HSE06 hybrid DFT run on Cs2KSiF7 (space group P4/mbm) finished: calculated band gap = 7.65 eV
G0W0 with spin-orbit coupling run on PbO (space group Pcca) finished: calculated band gap = 2.63 eV; vs experimental value: PbO (tetragonal alpha-PbO, P4/nmm): band gap 1.9 eV (optical measurement)
HSE06 hybrid DFT run on Be(BH4)F (space group Cmc21) finished: calculated band gap = 7.72 eV
r²SCAN+rVV10 run on Ga2Al4As6H (space group P1) finished: calculated band gap = 0.79 eV
HSE06 hybrid DFT run on Rb3NaRuBr6 (space group R-3c) finished: calculated band gap = 3.18 eV
r2SCAN meta-GGA run on VWIn (space group P4/nmm) finished: calculated band gap = 0.00 eV
HSE06 hybrid DFT run on Ba2Zr6BCl17 (space group I4/m) finished: calculated band gap = 1.74 eV
HSEsol run on Ge2SiO6 (space group P42/mnm) finished: calculated band gap = 5.04 eV